Computed values

When rutile SnO2 in P42/mnm (+1% uniaxial strain along [001]) is calculated with PBEsol, the volume is 12.2 Å^3/atom. As measured, unstrained SnO2 (P42/mnm) has a volume of 11.92 Å³/atom (diffraction).
When trigonal GaAl2P2As in P3m1 is calculated with MACE-MPA-0 (machine-learned potential), the volume is 21.6 Å^3/atom.
We ran GFN1-xTB (tight binding) on monoclinic WMoS4 in Pm and found that its volume is 17.2 Å^3/atom.
When 19H-SiC in P3m1 is calculated with SevenNet-0 (machine-learned potential), the volume is 10.5 Å^3/atom. Experimentally, SiC (P3m1) has a volume of 10.34 Å³/atom (diffraction).
When rhombohedral SiGe in R-3m is calculated with GFN1-xTB (tight binding), the volume is 23.2 Å^3/atom.
When Ba2ZrTiO6 in P4/mmm (-1.6% biaxial strain in the (110) plane) is calculated with PBE, the volume is 13.8 Å^3/atom.
We ran LDA on LaBiTe3 in Cmcm and found that its volume is 33.3 Å^3/atom.
When orthorhombic Nb3MoS8 in Pmm2 (+2% [001] uniaxial strain) is calculated with rev-vdW-DF2, the volume is 19.2 Å^3/atom.
When orthorhombic Y3LiAg2Mg3 in Amm2 is calculated with PBEsol, the volume is 23.3 Å^3/atom.
We ran PBEsol on cubic PrPt4In in F-43m and found that its volume is 18.1 Å^3/atom.
We ran PBEsol on cubic Hg2Nb2O7 in Fd-3m and found that its volume is 13.0 Å^3/atom.
We ran rigid-ion Morse (force field) on monoclinic ZnSnO3 in C2/m and found that its volume is 12.1 Å^3/atom.